Simulation summary

rhombohedral InF₃ (indium fluoride) (No. 167)
functional: CHGNet 0.3.0 (machine-learned potential)
cell volume per atom: 15.2 Å3/atom
experiment: volume = 15.19 Å³/atom (diffraction)

monoclinic ordered W₀.₇₅Mo₀.₂₅SSe (No. 6)
functional: PBE+D3(BJ)
cell volume per atom: 18.6 Å3/atom

monoclinic GeSSe (No. 5), atomic ordering with C2 symmetry
functional: DFT (PBEsol)
cell volume per atom: 25.2 Å3/atom

orthorhombic Er-Gd-Pt-Al compound ErGd₂Pt₂Al₉ (No. 71)
functional: PBE+U
cell volume per atom: 19.0 Å3/atom

BaSrTi2O6 (Fm-3m), -3% uniaxial strain along [111]
functional: rigid-ion Morse (force field)
cell volume per atom: 12.2 Å3/atom

zinc-blende InAs (No. 216)
functional: DFT (PBEsol)
cell volume per atom: 28.3 Å3/atom
experiment: volume = 27.79 Å³/atom (diffraction)

orthorhombic Al₃B₅N₈ (No. 25), at 0.5 gigapascals
functional: rev-vdW-DF2
cell volume per atom: 10.1 Å3/atom

monoclinic ordered WTaGe₁.₅Si₂.₅ (No. 6)
functional: SevenNet-0 (machine-learned potential)
cell volume per atom: 15.0 Å3/atom

AlBN2 (Aem2)
functional: rev-vdW-DF2
cell volume per atom: 10.1 Å3/atom

orthorhombic GaAl₂P₃ (gallium aluminum phosphide) (No. 36), ordered Cmc21 structure with 33% unlike-atom pairs
functional: MACE-MPA-0 (machine-learned potential)
cell volume per atom: 20.9 Å3/atom

trigonal Co-Al compound CoAl₂ (No. 164)
functional: DFT-LDA
cell volume per atom: 13.0 Å3/atom

cubic GdB₁₂ (gadolinium boride) (No. 225), under uniaxial strain of +1% in the [110] direction
functional: DFT (PBEsol)
cell volume per atom: 8.1 Å3/atom